Calculated properties

[r2SCAN+U] NiCoGeO4 (Imma): atomic volume = 10.2 Å³ per atom
[r2SCAN+rVV10] marcasite-type nickel diantimonide, spin polarisation off: atomic volume = 20.9 Å³ per atom; vs measured: NiSb2 (Pnnm): volume 20.95 Å³/atom (diffraction)
[DFT (r2SCAN)] manganese bismuth arsenide Mn4BiAs2 (P63/mmc): atomic volume = 20.1 Å³ per atom
[r2SCAN+rVV10] titanium telluride Ti2Te3 (C2/m): atomic volume = 25.1 Å³ per atom
[DFT (r2SCAN)] LiBe4H5(BH4)4 (P4/nmm): atomic volume = 11.2 Å³ per atom
[r2SCAN+rVV10] PmP2O6Br (C2/m): atomic volume = 15.4 Å³ per atom
[DFT (r2SCAN)] iridium vanadium oxide IrVO3 (P-31m): atomic volume = 10.3 Å³ per atom
[DFT (r2SCAN)] MgTa2N4 (P2/c): atomic volume = 11.6 Å³ per atom
[DFT (r2SCAN)] scandium silicide Sc4Si (P-1): atomic volume = 22.1 Å³ per atom
[DFT (r2SCAN)] CoSnGe (Cmce): atomic volume = 16.5 Å³ per atom
[r2SCAN+U] calcium copper fluoride CaCuF4 (I4/mcm): atomic volume = 12.4 Å³ per atom; vs measured: volume 12.43 Å³/atom (diffraction)
[DFT (r2SCAN)] cobalt palladium silicide CoPd5Si2 (Pmn21): atomic volume = 14.2 Å³ per atom
[DFT (r2SCAN)] Sr2IrSiSe6 (P21): atomic volume = 26.6 Å³ per atom
[DFT (r2SCAN)] strontium iridium oxide SrIr2O5 (P-1): atomic volume = 14.2 Å³ per atom
[r2SCAN+rVV10] Rh2GeS5 (C2): atomic volume = 19.3 Å³ per atom
[DFT (r2SCAN)] tantalum rhodium germanide TaRh3Ge3 (Pmc21), spin polarisation off: atomic volume = 15.5 Å³ per atom